Simulation summary

1. SmAuSn (P6$_3$mc): MACE-MPA-0 (machine-learned potential) V/N 24.9 Å³ per atom
2. ordered Sc$_{0.4}$In$_{0.2}$Al$_{0.4}$N (R$\bar{3}$m): PBE V/N 10.6 Å³ per atom
3. PdNi5Al6 (C2/m): MACE-MPA-0 (machine-learned potential) V/N 12.4 Å³ per atom
4. Li$_2$AuGa (F$\bar{4}$3m): PBEsol+D3(BJ) V/N 13.9 Å³ per atom; vs experiment: volume = 14.81 Å³/atom (diffraction)